Simulation summary

With DFT-HSE06, we obtain for SrScPO (Pmc21) a computed band gap of 2.2 eV.
Calculations on orthorhombic indium(II) sulfide with DFT-HSE06 yield a computed band gap of 1.6 eV. Experimentally, it has a band gap of 2.07 eV (β, orthorhombic, indirect).
With SCAN, we obtain for Si7Ge (I-42m) a computed band gap of 0.7 eV.
With DFT-r2SCAN, we obtain for Al2B3N5 (I-4m2) (-2% biaxial strain in the (100) plane) a computed band gap of 3.0 eV.
Calculations on ordered RuAl0.75In2.25 (P1) with DFT-HSE06 yield a computed band gap of 0.2 eV.
With DFT-r2SCAN, we obtain for Na2AcLuTe4 (P2/m) a computed band gap of 1.8 eV.
With mBJ, we obtain for Cd2SnS3 (P-3m1) a computed band gap of 0.8 eV.
Calculations on In4Al4PAs7 (R3m) with DFT-HSE06 yield a computed band gap of 1.3 eV.
Calculations on Cs4TlCl5 (I4) with DFT-HSE06 yield a computed band gap of 5.2 eV.
Calculations on ordered Ba1.5Sr0.5AuO2I (Cm) with DFT-HSE06 yield a computed band gap of 3.4 eV.
With HSE06+D3, we obtain for InCl2Br (C2/m) a computed band gap of 4.3 eV.
With DFT-r2SCAN, we obtain for SrZnGeS4 (I-4) a computed band gap of 2.6 eV. Experiment gives SrZnGeS4 (orthorhombic, Fdd2) a band gap of 3.63 eV.
Calculations on YInS2 (R-3m) with r²SCAN0 yield a computed band gap of 2.4 eV.
Calculations on NbPt2Cu (P4/mmm) with DFT-PBEsol yield a computed band gap of 0.0 eV.
Calculations on Nb6IrSn (Pm-3) with HSEsol yield a computed band gap of 0.0 eV.
Calculations on Rh2AlSi2 (P-3m1) with DFT-PBEsol yield a computed band gap of 0.0 eV.
With WC, we obtain for Zn4STe3 (Amm2) a computed band gap of 0.4 eV.
With DFT-HSE06, we obtain for RbKAuAs (P21/m) a computed band gap of 1.6 eV.
With DFT-HSE06, we obtain for TiIr7 (Fm-3m) (-1% biaxial strain in the (001) plane) a computed band gap of 0.0 eV.
Calculations on ordered In0.5Al0.25Ga0.25S (C2) with B3PW91 yield a computed band gap of 1.3 eV.
With GW (G0W0 from HSE06), we obtain for ordered CdSn0.5Si0.5As0.5Sb1.5 (P1) a computed band gap of 0.6 eV.
Calculations on NiCuAl2 (R3m) with OFR2 yield a computed band gap of 0.0 eV.
Calculations on ordered Ba0.25Ca0.75Se (P4/mmm) with DFT-HSE06 yield a computed band gap of 2.9 eV.
Calculations on rhombohedral perovskite potassium metaniobate with evGW0@r²SCAN yield a computed band gap of 4.0 eV.
With HSEsol, we obtain for ordered Mo0.5W2.5Pt (C2/m) a computed band gap of 0.0 eV.
With DFT-HSE06, we obtain for L12 Fe3Ga (Pm-3m) (+3% shear strain between [001] and [110]) a computed band gap of 0.0 eV.
Calculations on NbMn4Cd (F-43m) (on the lattice of NbMn4In) with DFT-PBEsol yield a computed band gap of 0.0 eV.
With DFT-HSE06, we obtain for ordered Ge0.5SiSn0.5PbC2 (P1) (-0.5% uniaxial strain along [001]) a computed band gap of 1.2 eV.
With DFT-HSE06, we obtain for SnWS4 (Cm) a computed band gap of 0.0 eV.
With DFT-HSE06, we obtain for Ti3Ta3C2N4 (P3m1) (on the lattice of Ti3V3C2N4) a computed band gap of 0.0 eV.
With SCAN+rVV10, we obtain for CaCdO2 (Pnma) a computed band gap of 1.1 eV. In the lab, Cd0.5Ca0.5O (alloy, Fm-3m) shows an optical gap of 2.83 eV.
With HSE06+D3(BJ), we obtain for Sc2Si (P-3m1) a computed band gap of 0.0 eV.